DFT-r2SCAN run on triclinic CuGd3O6 [P-1, No. 2] finished: shear modulus = 59 GPa, Young's modulus = 155 GPa
DFT-r2SCAN run on tetragonal SnSe2 [I-42d, No. 122] finished: volume = 32.5 Å³/atom; vs experiment: SnSe2 (P-3m1): volume = 25.74 Å³/atom (diffraction)
DFT-r2SCAN run on Ba2CaGe2N2 [P21/m] finished: plasma energy in r2SCAN = 2.11 eV, resistivity at 300 K of a square wire 8 nm wide in r2SCAN = 23.7 μΩ cm, phonon-limited resistivity at 77 K by Ziman's formula in r2SCAN = 7.92 μΩ cm, Drude lifetime of the electrons at 300 K in r2SCAN = 21.1 fs, rise of the phonon-limited resistivity with temperature at 300 K in r2SCAN = 0.386 % per K, ratio of the highest to the lowest resistivity by direction = 94.70
Meep, on r²SCAN run on hexagonal Co3ScB2 [P6/mmm, No. 191] finished: wire-grid extinction ratio at 365 nm = 27.9 dB, wire-grid transmittance at 365 nm = 65 %
r²SCAN+rVV10 run on orthorhombic BeDyCsTe3 [Cmcm, No. 63], (130)-oriented surface finished: surface energy = 0.32 J/m2
DFT-PBEsol run on orthorhombic V3N2 [Pmn2_1, No. 31], (120)-oriented surface finished: surface energy = 2.73 J/m2
r²SCAN+rVV10 run on tetragonal Mn9Zn3O16 [P-4m2, No. 115] (remark: without LO-TO splitting) finished: highest zone-center phonon frequency = 675 cm-1
DFT-r2SCAN run on monoclinic Zr2Na5F13 [C2/m, No. 12] finished: net magnetic moment = 0.00 μB/atom
PBEsol, with the gap widened to HSE06's run on CuZn2InSe4 [I-42m] finished: electronic permittivity with the gap widened to HSE06's = 7.5, static permittivity with the gap widened to HSE06's = 10.7
perturbation theory (r²SCAN) run on LiGaTeS [I212121] finished: electronic permittivity, as AMSET was given it = 5.8
r²SCAN+rVV10 run on trigonal Sn2TlTe3 [P-3m1, No. 164] finished: spin polarisation of the current, negative for the minority spin = 0.00 %, root-mean-square Fermi velocity = 5.26 10⁵ m/s, lowest plasma frequency of any direction = 3.20 eV, resistivity times mean free path = 25.5 10⁻¹⁶ Ω m², resistivity times mean free path, along the best axis = 23.5 10⁻¹⁶ Ω m², resistivity times mean free path, along the worst axis = 26.6 10⁻¹⁶ Ω m²
r²SCAN+rVV10 run on defect chalcopyrite Al2CdS4 [I-4, No. 82] finished: density = 3.13 g/cm³, energy above competing phases = -29 meV/atom, cohesive energy = 4.17 eV/atom; vs experiment: density = 3.06 g/cm³ (thiogallate)
DFT-r2SCAN run on trigonal AuPt2 [P-3m1, No. 164] finished: density = 20.36 g/cm³, energy above competing phases = 38 meV/atom, cohesive energy = 4.89 eV/atom, states at Fermi level = 1.17 per eV per atom
DFT-HSE06 run on CaSnN2 [Pna21] finished: calculated least direct gap = 2.47 eV; vs experiment: CaSnN2 (R-3m): band gap = 2.3 eV (UV-vis diffuse reflectance)
Boltzmann equation in r²SCAN run on PKU-5 (Al4B6O15) finished: share of the lattice thermal conductivity that is tunnelling between modes at 300 K by the Boltzmann equation in r2SCAN = 2.84 %, ratio of the best direction's lattice thermal conductivity to the worst's at 300 K by the Boltzmann equation in r2SCAN = 2.25, lattice thermal conductivity in its worst direction at 300 K by the Boltzmann equation in r2SCAN = 10.72 W/(m K), mean width of the phonons, as a share of their frequency, in r2SCAN at 300 K = 0.8 %, mean lattice thermal conductivity at 300 K by the Boltzmann equation in r2SCAN = 15.20 W/(m K)
DFT-r2SCAN run on defect chalcopyrite Ga2ZnTe4 [I-4, No. 82], temperature: 300 finished: lattice thermal conductivity in its best direction at 300 K by the Boltzmann equation in r2SCAN = 6.22 W/(m K), mean lattice thermal conductivity with one isotope of each element at 300 K by the Boltzmann equation in r2SCAN = 5.77 W/(m K), share of the heat-carrying phonons' scattering that is by four-phonon collisions at 300 K by the Boltzmann equation in r2SCAN = 8.0 %, free path beyond which half of the heat is carried at 300 K by the Boltzmann equation in r2SCAN = 93.8 nm, lattice thermal conductivity along a at 300 K by the Boltzmann equation in r2SCAN = 5.34 W/(m K), lattice thermal conductivity along b at 300 K by the Boltzmann equation in r2SCAN = 5.34 W/(m K)
Boltzmann equation in r²SCAN run on galaxite (Al2MnO4) (remark: without scattering by spins) finished: ratio of the best direction's lattice thermal conductivity to the worst's at 300 K by the Boltzmann equation in r2SCAN = 1.00, lattice thermal conductivity in its worst direction at 300 K by the Boltzmann equation in r2SCAN = 17.30 W/(m K), mean lattice thermal conductivity at 300 K by the Boltzmann equation in r2SCAN = 17.30 W/(m K)
r²SCAN+rVV10 run on monoclinic Co6Fe [C2/m, No. 12] finished: volume = 10.9 Å³/atom
DFT-r2SCAN run on YScO2(O2) [Cm], (010) surface finished: surface energy = 1.37 J/m2
AMSET without the carriers' screening of phonons (r²SCAN's bands fitted to HSE06's, with spin-orbit coupling) run on tetragonal SnBeCu2Se4 [I-4, No. 82] finished: mobility with 10¹⁹ electrons per cm³ at 600 K by AMSET = 152 cm²/(V s)
DFT-r2SCAN run on tetragonal ordered Mg0.5Cd0.5GeAs2 [I-4, No. 82] finished: net magnetic moment = 0.00 μB/atom
DFT-r2SCAN run on Sc3Rh4Al [R-3m] finished: resistivity at 300 K of a square wire 8 nm wide in r2SCAN, with any correction for spin-orbit coupling = 60.9 μΩ cm, Drude lifetime of the electrons at 300 K in r2SCAN, with any correction for spin-orbit coupling = 63.8 fs, phonon-limited resistivity at 77 K by Ziman's formula in r2SCAN, with any correction for spin-orbit coupling = 1.65 μΩ cm, plasma energy in r2SCAN, with any correction for spin-orbit coupling = 2.51 eV, rise of the phonon-limited resistivity with temperature at 300 K = 0.377 % per K, ratio of the highest to the lowest resistivity by direction in r2SCAN, with any correction for spin-orbit coupling = 1.19
AMSET without the carriers' screening of phonons (r²SCAN's bands fitted to HSE06's, with spin-orbit coupling) run on tetragonal BeCu2GeS4 [I-4, No. 82], temperature: 600, bands: hse06, carriers: holes, doping: 19 finished: Seebeck coefficient with 10¹⁹ holes per cm³ at 600 K by AMSET = 439 μV/K, peak power factor with holes at 600 K by AMSET = 22.9 μW/(cm K²), peak power factor with holes at 600 K by AMSET along the best axis = 24.2 μW/(cm K²), ratio of the best axis's peak power factor with holes at 600 K by AMSET to the worst axis's at that doping = 1.1, peak figure of merit with holes at 600 K for an assumed lattice = 0.69
DFT-r2SCAN run on monoclinic Ru8Zn2Bi6O27 [C2, No. 5] finished: largest atomic moment = 0.99 μB, magnetisation = 0.00 T, size of the spin polarisation at Fermi level = 55 %
DD-RSH-CAM with spin-orbit coupling run on tetragonal ordered MgSe0.5S0.5 [P-4m2, No. 115] finished: calculated band gap = 4.68 eV
an optimally tuned hybrid (PBE-based) run on tetragonal Y2Ge2O7 finished: tuned share of exact exchange at short range = 29.2 %, spread of the Wannier function that it's tuned on = 1.04 Å²
Meep, on r²SCAN run on Ti3CN2 [Immm] finished: wire-grid extinction ratio at 193 nm = 25.0 dB, wire-grid transmittance at 193 nm = 30 %
DFT-r2SCAN run on monoclinic La2Sr2O5 [C2/m, No. 12] (remark: the crystal is unstable) finished: energy given off in reacting with ice = 1.40 eV per molecule
DFT-r2SCAN run on orthorhombic PdZrSb [Pnma, No. 62] finished: volume = 19.7 Å³/atom; vs experiment: volume = 19.17 Å³/atom (diffraction)
DFT-r2SCAN run on monoclinic KNbO2(SeO4)·H2O [P2_1/c, No. 14], (10-2)-oriented surface finished: surface energy = 0.31 J/m2
DFT-r2SCAN run on orthorhombic AlCdCuTe3 [C222_1, No. 20], (510)-oriented surface finished: surface energy = 0.38 J/m2
r²SCAN+U run on CuFeO3 [R-3] finished: volume = 9.8 Å³/atom